C30H30CoF6N6O2 (P-1): theory against experiment

Volume. Experiment gives 10.44 Å³/atom (293 K, diffraction). Calculations give 9.53 Å³/atom with r²SCAN+rVV10.